DFT results

DFT (PBEsol) run on L12 NiPt3 (space group Pm-3m) finished: softest optical mode frequency at q = 0 (negative if unstable) = 123.5 1/cm
PBE+D3(BJ) run on SbTaBr8 (space group #10) finished: lattice constant a = 6.160 angstrom, lattice parameter b = 7.598 angstrom, lattice parameter c = 6.719 angstrom, D_calc = 4.982 g/cm3, average nearest-neighbor distance = 2.563 angstrom, lattice angle β of the conventional cell = 93.32 °
MS2 run on wurtzite CuCl (space group P63mc) (remark: doubtful: it includes the strain energy of another functional's geometry) finished: E_form = -0.28 eV atom⁻¹ [lab value: CuCl (nantokite, F-43m): formation enthalpy -137.2 kJ/mol (298 K)]
DFT-LDA run on ordered W0.5Mo0.5O3 (space group #25), uniaxial [001] strain of +1.5%, laterally clamped finished: E_strain = 2.421 meV atom⁻¹, applied uniaxial stress (σ > 0 for tension) = 3.444 GPa
MACE-MPA-0 (machine-learned potential) run on MgHg3SeTe3 (space group P4/mmm) finished: E_form = -0.24 eV atom⁻¹
TPSS run on CuNiO2 (space group #115) finished: density of states within about 0.2 eV of the Fermi energy = 0.612 states/eV per atom
DFT-LDA run on B1 PbS finished: shear modulus (VRH average) = 36.14 GPa, Young's modulus (Voigt–Reuss–Hill average) = 91.67 GPa, stiffness matrix element C11 = 164.6 GPa, stiffness matrix element C12 = 16.55 GPa, stiffness matrix element C44 = 21.36 GPa [lab value: shear modulus 31.9 GPa (295 K, Voigt-Reuss-Hill average of measured elastic constants), Young's modulus 70.2 GPa (300 K, ultrasonic pulse-echo), C11 124 GPa (galena, 298 K), C12 29.8 GPa (cubic), C44 25 GPa (galena, single crystal, 298 K)]
r2SCAN meta-GGA run on ordered Sn0.5625Si0.4375 (space group #8) finished: volume per atom = 28.0 Å3/atom